TaAl (space group Cmmm) | PBEsol (remark: without LO-TO splitting) | maximum zone-center phonon frequency (no LO-TO splitting): 307 cm^-1
PtNiCuAl3 (space group P4mm) | HSE06 (remark: without LO-TO splitting) | maximum zone-center phonon frequency (no LO-TO splitting): 373 cm^-1
V5Mo (space group P-3m1), under biaxial strain of +1.2% in the (0001) plane | HSE06 (remark: without LO-TO splitting) | maximum zone-center phonon frequency (no LO-TO splitting): 293 cm^-1
Ba2Sr2Cd4Si3Ge (space group I4mm), on the lattice of Ba2Sr2Mg4Si3Ge | PBEsol (remark: without LO-TO splitting) | maximum zone-center phonon frequency (no LO-TO splitting): 230 cm^-1
YScO4 (space group Cm), under biaxial strain of +2% in the (010) plane | r2SCAN (remark: without LO-TO splitting) | maximum zone-center phonon frequency (no LO-TO splitting): 915 cm^-1
Cs2H2SSe (space group Pm) | SevenNet-l3i5 (machine-learned potential) (remark: doubtful: it relaxed to a cell whose proportions differ from the given one's by over 8%; without LO-TO splitting) | maximum zone-center phonon frequency (no LO-TO splitting): 2834 cm^-1
MoP2 (space group Cmc21), under biaxial strain of -2% in the (100) plane | PBEsol (remark: without LO-TO splitting) | maximum zone-center phonon frequency (no LO-TO splitting): 560 cm^-1
ordered Ge0.75Sn0.25 (space group P-3m1) | PBEsol (remark: without LO-TO splitting) | maximum zone-center phonon frequency (no LO-TO splitting): 268 cm^-1
c-Zr3N4, under biaxial strain of +1% in the (001) plane | PBEsol (remark: without LO-TO splitting) | maximum zone-center phonon frequency (no LO-TO splitting): 647 cm^-1
TaMoAuPt (space group Pmmm), lattice fixed to that of TaMoRhPt | HSE06 (remark: without LO-TO splitting) | maximum zone-center phonon frequency (no LO-TO splitting): 229 cm^-1
SrTiF6 (space group R-3m) | PBEsol (remark: without LO-TO splitting) | maximum zone-center phonon frequency (no LO-TO splitting): 619 cm^-1
Cd3SnSe4 (space group I-42m), lattice fixed to that of Cd3ZnSe4 | PET-OMAD-S (machine-learned potential) (remark: without LO-TO splitting) | maximum zone-center phonon frequency (no LO-TO splitting): 230 cm^-1
ordered Mg0.5Zn0.5S (space group I-42d), at p = 3 GPa | PBEsol (remark: without LO-TO splitting) | maximum zone-center phonon frequency (no LO-TO splitting): 377 cm^-1
CdHgSeTe (space group Pm), ε = +1.6% along [001], all other strain components zero | N12 (remark: without LO-TO splitting) | maximum zone-center phonon frequency (no LO-TO splitting): 159 cm^-1
V3Mo3Sb2 (space group R32) | PBEsol (remark: without LO-TO splitting) | maximum zone-center phonon frequency (no LO-TO splitting): 268 cm^-1
chalcopyrite CuInSe2 (space group I-42d), +2.4% biaxial strain in the (110) plane | N12 (remark: without LO-TO splitting) | maximum zone-center phonon frequency (no LO-TO splitting): 196 cm^-1; vs experimental value: unstrained CuInSe2 (I-42d): highest zone-centre phonon = 212 cm⁻¹ (unpolarised far-infrared reflectivity)